Simulation summary

Y<sub>3</sub>SnGe<sub>3</sub> (#63) by PBEsol => theoretical bandgap 0.00 eV
CdCN<sub>2</sub> (cadmium carbodiimide) (#166) by HSE06 => theoretical largest energy gap near the Fermi level 3.625 eV, theoretical energy separation between the highest filled and lowest empty states 3.625 eV
SrPd<sub>4</sub>In (#216), neutral Pd<sub>In</sub> defect, 24-atom cell by HSE06 => N(E) within ~0.4 eV of E<sub>F</sub> 0.411 states/eV per atom
LuPO<sub>4</sub> (lutetium(III) phosphate) (#125) by PBEsol => compression modulus 174 GPa; vs experiment: LuPO4 (I41/amd): bulk modulus = 184 GPa (powder, high-pressure X-ray diffraction)
CaPd<sub>4</sub>P<sub>2</sub> (#136), Sc<sub>Ca</sub> defect, 1 in 4 by PET-OMAD-S (machine-learned potential) => substitution energy 0.05 eV
Co<sub>7</sub>NiB<sub>8</sub> (#6), neutral Co<sub>B</sub> defect (site 2 of 8), 32-atom cell by PBEsol => N(E) within ~0.4 eV of E<sub>F</sub> 0.503 states/eV per atom, spin polarisation of the electronic states near the Fermi level -12.15 %, total magnetization of the cell 2.218 μB, maximum atom-resolved spin moment 0.944 μB
Mg<sub>4</sub>FeRh<sub>5</sub> (#123), Pt<sub>Rh</sub> defect (site 2 of 3), 5% Pt by PBEsol => spin polarisation of the electronic states near the Fermi level -2.23 %, total magnetization of the cell 17.43 μB, maximum atom-resolved spin moment 3.239 μB
ordered CsAg<sub>2</sub>Br<sub>0.5</sub>Cl<sub>2.5</sub> (#38) by PBEsol => E<sub>f</sub> -0.97 eV atom⁻¹
SrMgGa<sub>4</sub> (#191) by SevenNet-0 (machine-learned potential) => compression modulus 37 GPa
Ir2CoZn (Cm) by PBEsol => cell length a 4.661 Å, b lattice parameter 2.692 Å, unit-cell parameter c 8.498 Å
(11-20)-oriented Sc<sub>3</sub>O surface (#182), 13.9 Å film by r2SCAN => mean nearest-neighbor separation 2.190 Å, separation of the film's two opposite outermost atomic planes 12.87 Å, shortest interatomic distance 2.045 Å
RbKAg2Te2 (P-3m1), Co substituting for Ag, 1 in 8 by r2SCAN => substitution energy 1.19 eV
BaRu<sub>2</sub>As<sub>2</sub>, slab cut parallel to the (101) plane, about 8 Å thick (on the ordered crystal's own axes), with Bi for the outermost As by LDA => vacuum work function 4.50 eV
(110)-oriented Sc<sub>4</sub>PdGa<sub>3</sub> surface (#123), 4.7 Å film by HSE06 (remark: doubtful: the k-mesh, or the interpolation on it, may be too coarse) => vacuum work function 3.86 eV
(001)-oriented Ti<sub>5</sub>Se<sub>4</sub> surface (#87), 6.9 Å film by r²SCAN+SOC (remark: doubtful: it includes the strain energy of another functional's geometry) => E<sub>surf</sub> 1.35 J/m^2
ordered Mg<sub>1.5</sub>Zn<sub>0.25</sub>Cd<sub>0.25</sub>IrSi (#8) by MACE-MPA-0 (machine-learned potential) => E<sub>f</sub> -0.50 eV atom⁻¹
WRh2Cu, (100) film, about 8 Å thick ({110} on the underlying tetragonal axes), with Co for the outermost Cu by r2SCAN => N(E) within ~0.2 eV of E<sub>F</sub> 0.952 states/eV per atom, spin polarisation of the electronic states near the Fermi level -2.36 %, maximum atom-resolved spin moment 1.950 μB
LaYAsSb (R3m), neutral Sb vacancy, 28-atom cell by r2SCAN => average nearest-neighbor outward relaxation at the defect site 0.063 Å, maximum displacement of a host atom from its unrelaxed position 0.083 Å
UCuGa (P63/mmc), (10-10) surface, 11.9 Å film by PBEsol+SOC => E<sub>surf</sub> 1.45 J/m^2
Cs2AsBr5 (I4mm), neutral vacancy on the bromine sublattice (V_Br) (site 2 of 2), supercell size: 32 atoms, reference: pure elements by r2SCAN => ΔE<sub>f</sub> 1.75 eV
(10-11)-oriented ThCd<sub>2</sub> surface (#191), 10.6 Å film by PBEsol => E<sub>surf</sub> 1.07 J/m^2
SrPbBaBN<sub>3</sub> (#139) by PBEsol (remark: doubtful: the cell and its end members may not have kept one structure) => enthalpy of mixing ΔH<sub>mix</sub> from the P4/mmm end members Sr<sub>2</sub>BaBN<sub>3</sub> and Pb<sub>2</sub>BaBN<sub>3</sub> -31.69 meV/atom
Ru<sub>2</sub>NiAg (#65), In<sub>Ag</sub> defect, 1 in 9 by r²SCAN+rVV10 => N(E) within ~0.4 eV of E<sub>F</sub> 1.337 states/eV per atom
(110)-oriented NaSrAs surface (#216), 12.6 Å film by SOGGA => EA 2.75 eV